DFT results

- NaSbSe2 in R-3m, on the lattice of NaAsSe2: HSE06@PBE calculated lowest direct bandgap 1.403 eV [experiment: unstrained NaSbSe2 (Fm-3m): band gap = 1.3 eV (298 K, approximate)]
- YAlO3 in R-3c, -3.6% uniaxial strain along [0001]: LDA lowest zone-center optical phonon frequency (negative if imaginary) 98.01 cm-1
- cubic FePbRu₂ in Fm-3m, No. 225: PBE K0 184 GPa
- AgCuAl in I4mm: PET-OMat-S (machine-learned potential) lowest zone-center optical phonon frequency (negative if imaginary) 133.1 cm-1
- tetragonal N₂OZr₂ in I4/mmm, No. 139, at 4.5 GPa: HSE06@PBE calculated lowest direct bandgap 3.343 eV
- rhombohedral AsHSe₃ in R-3, No. 148: RPBE+D3 D(E) averaged from about 0.2 eV below to about 0.2 eV above EF 0.489 states/eV per atom
- In4Te2SeS in P3m1, P3m1 order with 25% unlike pairs: PBE+D3(BJ) (remark: doubtful: the gap is so narrow that the bands may be crossed or inverted) calculated band-gap energy 0.1 eV
- hexagonal HfSe₂ in P6₃/mmc, No. 194: PBEsol (remark: doubtful: it includes the strain energy of another functional's geometry) energy difference ΔE with respect to the octahedral 1T phase 171.3 meV per atom
- Ni2AlGe in Fm-3m, on the lattice of Ni2MnGe: PBE magnetization M 0.0 μ_B/atom
- BaAl2HfO6 in P4/mmm, at 5 GPa: PBEsol lowest zone-center optical phonon frequency (negative if imaginary) -214.7 cm-1
- A15 Cr₃Pt in Pm-3n, No. 223, started as P42/mmc: r²SCAN E_form 0.2 eV/atom
- hexagonal-diamond Ge: optB86b-vdW volume per atom 24 Å³/atom [experiment: Ge (Fd-3m): volume = 22.63 Å³/atom (diffraction)]
- Lu3PbS4 in Pm-3m: PBE lowest zone-center optical phonon frequency (negative if imaginary) 26.32 cm-1
- ThAu in Cmcm: PBEsol D(E) averaged from about 0.2 eV below to about 0.2 eV above EF 1.039 states/eV per atom, average vF 3.310 10⁵ m/s, arithmetic mean of the Voigt and Reuss shear moduli 25.47 GPa, VRH Young's modulus 70.54 GPa, ν_VRH 0.385, longitudinal wave velocity of the polycrystalline aggregate 3.098 km/s
- trigonal CdTe₂Zn in P3m1, No. 156, +0.75% uniaxial strain along [11-20]: bond-order (force field) (remark: without LO-TO splitting) top zone-centre optical mode 225 cm-1
- CuZnO2 in P3m1: PBEsol lowest zone-center optical phonon frequency (negative if imaginary) 81.28 cm-1